DFT results

In experiments on BaFeO3 (cubic perovskite, Pm-3m) at ambient pressure, the saturation moment per atom is 0.7 μB (powder, in a saturating field, magnetisation). With r2SCAN meta-GGA, we obtain for cubic BaFeO3 (Pm-3m) (at 3 GPa) a total magnetic moment per atom of 0.80 μB per atom.
As measured, FePt (P4/mmm) has a net moment of 1.7 μB/atom. With optB88-vdW, we obtain for L10 FePt a total magnetic moment per atom of 1.57 μB per atom.
Calculations on CdI2-type VI2 (P-3m1, trigonal) (uniaxial strain ε = +1.5% along [1-100]) with rVV10 yield a total magnetic moment per atom of 1.00 μB per atom.
Calculations on CoPdNi4 (Cmmm, orthorhombic) ((001) biaxial strain, ε∥ = +2.25%, ε⊥ = 0) with GGA-PBEsol yield a total magnetic moment per atom of 0.81 μB per atom.
With rev-vdW-DF2, we obtain for CrGe (P213) (+0.5% biaxial strain in the (001) plane) a total magnetic moment per atom of 0.48 μB per atom.
With r2SCAN meta-GGA, we obtain for CuAl2O4 spinel a total magnetic moment per atom of 0.14 μB per atom.
Calculations on Mn3RuSn8 (P422) with mBEEF yield a total magnetic moment per atom of 0.83 μB per atom.
Calculations on AgCuF6 (R-3, rhombohedral) ((11-20) plane strained biaxially by +2.4%) with TASK yield a total magnetic moment per atom of 0.00 μB per atom.
With TM, we obtain for CaMgVI6 (P312, trigonal) ((0001) biaxial strain, ε∥ = +2%, ε⊥ = 0) a total magnetic moment per atom of 0.33 μB per atom.
Calculations on V4S3O3 (C2, monoclinic) with GGA-PBEsol yield a total magnetic moment per atom of 0.80 μB per atom.
With HSE06 hybrid DFT, we obtain for Ba3Mn2O5 (Immm, orthorhombic) (remark: not the ground state) a total magnetic moment per atom of 0.69 μB per atom.
With GGA-PBEsol, we obtain for Cr3WSb8 (P422, tetragonal) ((110) plane strained biaxially by -3.6%) a total magnetic moment per atom of 0.49 μB per atom.
With mBEEF, we obtain for PrSF (P4/nmm) a total magnetic moment per atom of 0.67 μB per atom.
With GGA-PBEsol, we obtain for Ta2BeCo3 (R-3m, rhombohedral) (lattice fixed to that of Ta2BeNb3) a total magnetic moment per atom of 0.79 μB per atom.
With r2SCAN-L, we obtain for Ti2CrN (R-3m, rhombohedral) (lattice fixed to that of Zr2CrN) a total magnetic moment per atom of 1.05 μB per atom.
Calculations on Co2GaGe (Fm-3m, cubic) ((001) plane strained biaxially by +1.5%) with rev-vdW-DF2 yield a total magnetic moment per atom of 0.31 μB per atom.
With PBEsol+SOC, we obtain for ScCuCoGa (F-43m, cubic) (lattice fixed to that of ScIrCoGa) a total magnetic moment per atom of 0.04 μB per atom.
Calculations on VO2 (Pnnm, orthorhombic) (lattice fixed to that of MnO2) with HSE06 hybrid DFT yield a total magnetic moment per atom of 0.33 μB per atom.
With GGA-PBEsol, we obtain for Mn2RuC6As6 (P-31m, trigonal) a total magnetic moment per atom of 0.67 μB per atom.
Calculations on B2 CoTi (Pm-3m, cubic) with r2SCAN meta-GGA yield a total magnetic moment per atom of 0.45 μB per atom.
Calculations on Co2Cu5Ni (P2/m, monoclinic) with r2SCAN meta-GGA yield a total magnetic moment per atom of 0.47 μB per atom.
Calculations on GdYIr3Ga (R3m, rhombohedral) (external pressure of 12 GPa) with r2SCAN+SOC yield a total magnetic moment per atom of 1.18 μB per atom.
Calculations on Mg2NiO3 (Immm, orthorhombic) (uniaxial strain ε = -1.5% along [100]) with r2SCAN+SOC yield a total magnetic moment per atom of 0.00 μB per atom.
Calculations on CrAlSe3 (Cmc21, orthorhombic) with r2SCAN+rVV10 yield a total magnetic moment per atom of 0.60 μB per atom.